Relaxed structures from a DFT study of Au on Ga's site in Ga2O3 (C2/m); octahedral Ga site, neutral

They can include metastable forms, forms that only their symmetry keeps from distorting, and reference structures, such as a clean host or a free molecule. Many lattices were held, and may come from another functional.

A supercell with the defect (1 Au, 35 Ga and 54 O atoms), relaxed in r2SCAN:
90
Lattice="0 9.1397 0 7.5287 4.5699 -5.651 -10.8849 0 -5.6579" pbc="T T T"
O -3.647 6.09 -9.922
O -3.651 9.148 -9.919
O -3.636 12.196 -9.941
Ga -2.656 4.572 -9.608
Ga -2.652 7.625 -9.649
Ga -2.634 10.673 -9.628
O -5.917 4.571 -9.099
O 0.237 6.128 -9.121
O -5.921 7.617 -9.093
O 0.209 9.013 -9.1
O -5.9 10.671 -9.131
O -0.083 11.768 -8.898
O -2.143 4.584 -7.851
O -2.221 7.618 -7.86
O -2.317 10.633 -7.826
Ga -5.4 10.723 -7.369
Ga -5.465 4.589 -7.315
Ga 0.697 6.045 -7.314
Ga -5.448 7.626 -7.323
Ga 0.686 9.095 -7.329
Ga 0.663 12.09 -7.301
O 1.666 4.498 -7.086
O -4.412 3.105 -7.049
O -4.459 6.107 -7.017
O 1.69 7.57 -7.024
O -4.514 9.158 -6.952
O 1.709 10.595 -6.979
Ga -8.661 1.605 -6.785
Ga -2.524 3.05 -6.701
Ga 3.586 4.542 -6.7
Ga -8.715 4.601 -6.714
Ga -2.544 6.096 -6.702
Ga -8.715 7.61 -6.722
Ga 3.6 7.599 -6.683
Ga -2.573 9.128 -6.682
Ga 3.604 10.633 -6.688
O -6.819 1.876 -6.254
O -0.662 3.036 -5.972
O -6.805 4.638 -6.017
O 5.487 4.569 -6.004
O -0.651 6.101 -6.023
O -6.798 7.558 -5.982
O 5.495 7.606 -5.993
O -0.658 9.132 -6.02
O 5.484 10.665 -6.01
O -8.88 3.068 -5.329
O -2.712 4.583 -5.292
O -8.889 6.082 -5.34
O 3.426 6.08 -5.295
O -2.714 7.611 -5.297
O 3.443 9.123 -5.282
O -8.844 9.155 -5.3
O -2.709 10.652 -5.278
O 3.423 12.192 -5.306
Ga -6.935 3.051 -4.708
Ga -0.838 4.578 -4.6
Ga 5.323 6.089 -4.598
Ga -0.808 7.63 -4.623
Au -6.929 9.107 -4.644
Ga 5.337 9.138 -4.606
Ga -0.825 10.666 -4.6
Ga 5.329 12.195 -4.614
Ga -7.001 6.013 -4.544
O -5.027 3.028 -4.295
O 1.071 4.611 -4.335
O 1.095 7.639 -4.273
O 1.087 10.665 -4.269
O -5.062 6.073 -4.238
O -4.982 9.109 -4.178
Ga -4.014 1.534 -3.961
Ga 2.05 3.08 -4.046
Ga -4.047 4.553 -3.979
Ga 2.084 6.111 -3.996
Ga -4.007 7.553 -3.96
Ga 2.101 9.155 -3.981
O -1.189 6.116 -3.46
O -1.182 3.052 -3.433
O -1.184 9.143 -3.448
O 2.457 3.136 -2.275
O -3.566 1.503 -2.186
O -3.562 4.54 -2.204
O 2.56 6.12 -2.224
O -3.542 7.584 -2.192
O 2.569 9.15 -2.195
Ga -0.701 3.056 -1.66
Ga -0.731 6.116 -1.681
Ga -0.716 9.16 -1.672
O 0.297 1.529 -1.376
O 0.26 4.599 -1.391
O 0.277 7.635 -1.387

A supercell with the defect (1 Au, 63 Ga and 96 O atoms), relaxed in r2SCAN:
160
Lattice="0 -12.1863 0 10.8849 0 5.6579 -2.7817 -6.0931 11.3065" pbc="T T T"
O -0.283 -10.673 1.38
O -0.301 -7.625 1.391
O -0.289 -4.572 1.377
O -0.276 -1.527 1.37
Ga 0.701 -12.194 1.701
Ga 0.709 -9.142 1.662
Ga 0.699 -6.099 1.666
Ga 0.729 -3.049 1.679
O 3.604 -10.612 2.187
O 3.587 -7.655 2.191
O 3.561 -4.694 2.223
O 3.296 -1.938 2.406
O 1.18 -9.156 3.442
O 1.157 -6.114 3.446
O 1.194 -12.192 3.462
O 1.058 -3.082 3.475
Ga 4.059 -10.707 3.996
Ga 4.05 -7.651 3.969
Ga 4.054 -4.606 3.988
Ga 4.025 -1.618 4.013
O 5.025 -12.254 4.232
O 5.045 -9.176 4.272
O 5.05 -6.133 4.289
O 5.074 -3.109 4.336
Ga 0.817 -13.725 4.61
Ga 6.946 -12.214 4.617
Ga 0.819 -10.67 4.614
Ga 6.958 -9.157 4.621
Ga 0.817 -7.632 4.598
Ga 6.956 -6.114 4.619
Ga 0.798 -4.596 4.613
Ga 6.968 -3.078 4.633
O 2.696 -13.722 5.337
O 8.849 -12.192 5.304
O 2.717 -10.672 5.296
O 8.851 -9.156 5.305
O 2.715 -7.627 5.289
O 8.84 -6.102 5.312
O 2.702 -4.577 5.282
O 8.853 -3.053 5.313
O 0.647 -12.18 6.015
O 6.78 -10.682 6.011
O 0.657 -9.142 6.009
O 6.79 -7.636 6.018
O 0.651 -6.104 6.012
O 6.8 -4.588 6.03
O 0.637 -3.05 6.014
O 6.793 -1.527 6.021
Ga 2.536 -12.192 6.713
Ga 8.685 -10.675 6.701
Ga 2.548 -9.139 6.699
Ga 8.682 -7.63 6.709
Ga 2.551 -6.092 6.677
Ga 8.689 -4.584 6.719
Ga 2.532 -3.039 6.698
Ga 8.689 -1.531 6.71
O -1.711 -13.67 6.991
O 4.454 -12.185 7.024
O -1.693 -10.64 7.024
O 4.456 -9.136 7.033
O -1.681 -7.604 7.045
O 4.456 -6.09 7.041
O -1.69 -4.574 7.035
O 4.452 -3.042 7.048
Ga -0.733 -15.202 7.269
Ga 5.453 -13.706 7.327
Ga -0.7 -12.165 7.312
Ga 5.448 -10.662 7.326
Ga -0.684 -9.129 7.314
Ga 5.452 -7.613 7.324
Ga -0.675 -6.084 7.33
Ga 5.452 -4.564 7.323
O 2.198 -4.571 7.829
O 2.177 -13.707 7.877
O 8.334 -12.192 7.864
O 2.192 -10.656 7.865
O 8.317 -9.155 7.865
O 2.192 -7.607 7.861
O 8.319 -6.111 7.872
O 8.33 -3.053 7.869
O -0.327 -15.148 9.039
O 5.954 -13.685 9.096
O -0.235 -12.157 9.087
O 5.919 -10.646 9.101
O -0.199 -9.131 9.089
O 5.893 -7.603 9.109
O -0.204 -6.085 9.115
O 5.918 -4.571 9.104
Ga 2.668 -13.689 9.643
Ga 8.784 -12.19 9.646
Ga 2.646 -10.647 9.649
Ga 8.79 -9.154 9.642
Ga 2.669 -7.593 9.632
Ga 8.782 -6.116 9.649
Ga 2.692 -4.504 9.59
Ga 8.812 -3.055 9.642
O 3.708 -15.186 9.905
O 9.786 -13.704 9.934
O 3.661 -12.162 9.925
O 9.793 -10.672 9.932
O 3.641 -9.122 9.945
O 9.785 -7.635 9.944
O 3.618 -6.057 9.981
O 9.765 -4.596 9.958
Ga -0.552 -16.676 10.188
Ga 5.596 -15.214 10.248
Ga -0.607 -13.673 10.246
Ga -0.594 -7.633 10.241
Ga 5.567 -12.171 10.258
Ga -0.59 -10.658 10.26
Ga 5.559 -9.132 10.266
Ga 5.551 -6.082 10.272
O 1.289 -16.396 10.721
O 1.314 -13.638 10.929
O 7.465 -15.233 10.951
O 7.447 -12.163 10.951
O 1.312 -10.662 10.961
O 7.452 -9.13 10.952
O 1.32 -7.674 10.98
O 7.445 -6.103 10.959
O -0.764 -15.199 11.645
O -0.767 -9.167 11.626
O 5.407 -13.701 11.662
O -0.76 -12.188 11.651
O 5.389 -10.647 11.667
O 5.389 -7.618 11.67
O -0.733 -6.081 11.669
O 5.405 -4.568 11.666
Ga 1.172 -15.198 12.263
Ga 1.156 -12.224 12.338
Au 1.183 -6.12 12.322
Ga 7.274 -13.693 12.357
Ga 7.28 -10.647 12.355
Ga 1.113 -9.235 12.425
Ga 7.294 -7.606 12.355
Ga 7.291 -4.567 12.354
O 3.084 -15.238 12.667
O 3.076 -12.205 12.686
O 3.047 -9.163 12.725
O 3.133 -6.117 12.772
Ga 4.097 -16.736 12.992
Ga 4.078 -13.717 12.981
Ga 4.063 -10.684 12.99
Ga 4.098 -7.679 13.01
O 6.932 -15.229 13.516
O 6.908 -12.169 13.512
O 6.92 -9.122 13.517
O 6.924 -6.087 13.52
O 4.534 -16.775 14.771
O 4.539 -13.732 14.762
O 4.549 -10.688 14.764
O 4.558 -7.648 14.78
Ga 7.406 -15.226 15.296
Ga 7.373 -12.167 15.29
Ga 7.39 -9.128 15.296
Ga 7.396 -6.079 15.296
O 8.406 -16.752 15.589
O 8.364 -13.684 15.586
O 8.384 -10.652 15.564
O 8.394 -7.604 15.582

A supercell with the defect (1 Au, 35 Ga and 54 O atoms), relaxed in HSE06:
90
Lattice="0 9.1259 0 7.529 4.563 -5.6313 -10.8985 0 -5.6559" pbc="T T T"
O -3.65 6.079 -9.909
O -3.658 9.131 -9.907
O -3.64 12.177 -9.927
Ga -2.669 4.564 -9.594
Ga -2.666 7.611 -9.634
Ga -2.652 10.654 -9.616
O -5.904 4.564 -9.079
O 0.261 6.097 -9.104
O -5.908 7.604 -9.071
O 0.23 8.988 -9.075
O -5.886 10.656 -9.116
O -0.044 11.747 -8.87
O -2.169 4.577 -7.841
O -2.244 7.608 -7.849
O -2.326 10.62 -7.819
Ga -5.403 10.709 -7.356
Ga -5.461 4.584 -7.298
Ga 0.703 6.026 -7.297
Ga -5.442 7.618 -7.305
Ga 0.695 9.071 -7.307
Ga 0.673 12.06 -7.27
O 1.662 4.483 -7.058
O -4.419 3.1 -7.033
O -4.465 6.1 -7.001
O 1.688 7.548 -7.003
O 1.711 10.567 -6.951
O -4.517 9.15 -6.946
Ga -8.669 1.604 -6.783
Ga -2.528 3.044 -6.694
Ga 3.587 4.528 -6.683
Ga -8.721 4.594 -6.708
Ga -2.546 6.087 -6.692
Ga -8.723 7.597 -6.719
Ga 3.6 7.578 -6.668
Ga -2.573 9.117 -6.675
Ga 3.606 10.609 -6.674
O -6.828 1.872 -6.254
O -0.666 3.025 -5.964
O -6.81 4.632 -6.017
O 5.49 4.559 -5.994
O -0.653 6.089 -6.022
O -6.803 7.561 -5.978
O 5.496 7.59 -5.983
O -0.659 9.113 -6.015
O 5.485 10.647 -6.003
O -8.884 3.061 -5.316
O -2.709 4.572 -5.274
O -8.891 6.071 -5.325
O 3.431 6.069 -5.27
O -2.715 7.598 -5.278
O -8.838 9.136 -5.282
O 3.448 9.105 -5.257
O -2.709 10.628 -5.259
O 3.428 12.173 -5.281
Ga -6.937 3.038 -4.703
Ga -0.837 4.568 -4.587
Ga 5.329 6.079 -4.579
Ga -0.807 7.617 -4.611
Au -6.936 9.087 -4.646
Ga 5.341 9.122 -4.587
Ga -0.825 10.648 -4.583
Ga 5.335 12.177 -4.597
Ga -7.001 5.994 -4.529
O -5.024 3.014 -4.296
O 1.075 4.602 -4.324
O 1.1 7.627 -4.267
O 1.091 10.651 -4.26
O -5.057 6.054 -4.24
O -4.998 9.085 -4.188
Ga -4.029 1.517 -3.963
Ga 2.048 3.075 -4.036
Ga -4.053 4.535 -3.978
Ga 2.079 6.101 -3.99
Ga -4.021 7.537 -3.961
Ga 2.095 9.141 -3.975
O -1.163 3.046 -3.419
O -1.166 6.104 -3.449
O -1.161 9.128 -3.436
O 2.449 3.132 -2.269
O -3.589 1.491 -2.191
O -3.58 4.524 -2.206
O 2.545 6.111 -2.22
O -3.566 7.567 -2.197
O 2.553 9.138 -2.192
Ga -0.69 3.051 -1.652
Ga -0.717 6.104 -1.674
Ga -0.702 9.144 -1.663
O 0.3 1.526 -1.367
O 0.264 4.59 -1.381
O 0.281 7.621 -1.377

A supercell with the defect (1 Au, 35 Ga and 54 O atoms), relaxed in PBEsol:
90
Lattice="0 9.148 0 7.5225 4.574 -5.6366 -10.8866 0 -5.6577" pbc="T T T"
O -3.645 6.091 -9.908
O -3.651 9.153 -9.904
O -3.634 12.206 -9.93
Ga -2.657 4.573 -9.593
Ga -2.656 7.628 -9.637
Ga -2.638 10.681 -9.616
O -5.923 4.573 -9.087
O 0.232 6.122 -9.11
O -5.926 7.622 -9.082
O 0.2 9.017 -9.084
O -5.904 10.678 -9.121
O -0.095 11.782 -8.885
O -2.213 7.622 -7.85
O -2.134 4.585 -7.84
O -2.314 10.64 -7.816
Ga -5.394 10.73 -7.362
Ga -5.459 4.592 -7.307
Ga 0.701 6.043 -7.305
Ga -5.441 7.633 -7.316
Ga 0.691 9.097 -7.317
Ga 0.665 12.096 -7.293
O 1.665 4.495 -7.073
O -4.411 3.106 -7.042
O -4.458 6.112 -7.008
O 1.69 7.571 -7.013
O 1.709 10.601 -6.969
O -4.512 9.165 -6.943
Ga -8.656 1.602 -6.785
Ga -2.522 3.05 -6.695
Ga 3.586 4.542 -6.69
Ga -8.71 4.601 -6.713
Ga -2.541 6.099 -6.697
Ga -8.711 7.613 -6.724
Ga 3.601 7.601 -6.673
Ga -2.57 9.133 -6.677
Ga 3.605 10.639 -6.679
O -6.815 1.874 -6.248
O -0.66 3.035 -5.962
O -6.801 4.641 -6.012
O 5.488 4.57 -5.989
O -0.648 6.103 -6.014
O -6.793 7.567 -5.973
O 5.497 7.609 -5.979
O -0.656 9.136 -6.011
O 5.485 10.672 -5.996
O -8.876 3.067 -5.328
O -2.709 4.584 -5.286
O -8.884 6.085 -5.339
O 3.427 6.083 -5.285
O -2.714 7.615 -5.291
O 3.444 9.128 -5.272
O -8.832 9.161 -5.297
O -2.708 10.657 -5.271
O 3.423 12.199 -5.296
Ga -6.93 3.049 -4.703
Ga -0.836 4.579 -4.589
Ga 5.325 6.092 -4.583
Ga -0.806 7.634 -4.613
Au -6.926 9.111 -4.645
Ga 5.339 9.144 -4.591
Ga -0.824 10.672 -4.588
Ga 5.33 12.204 -4.598
Ga -6.997 6.016 -4.534
O -5.021 3.027 -4.291
O 1.074 4.614 -4.327
O 1.099 7.643 -4.263
O 1.089 10.672 -4.26
O -5.058 6.074 -4.233
O -4.987 9.111 -4.173
Ga -4.018 1.529 -3.959
Ga 2.047 3.081 -4.039
Ga -4.045 4.552 -3.974
Ga 2.084 6.115 -3.988
Ga -4.009 7.557 -3.957
Ga 2.1 9.161 -3.973
O -1.193 6.119 -3.454
O -1.184 3.052 -3.426
O -1.187 9.148 -3.442
O 2.465 3.135 -2.271
O -3.555 1.499 -2.187
O -3.548 4.539 -2.203
O 2.573 6.122 -2.219
O -3.529 7.588 -2.193
O 2.579 9.155 -2.191
Ga -0.691 3.056 -1.658
Ga -0.722 6.118 -1.679
Ga -0.708 9.165 -1.67
O 0.302 1.526 -1.371
O 0.265 4.6 -1.389
O 0.282 7.639 -1.385
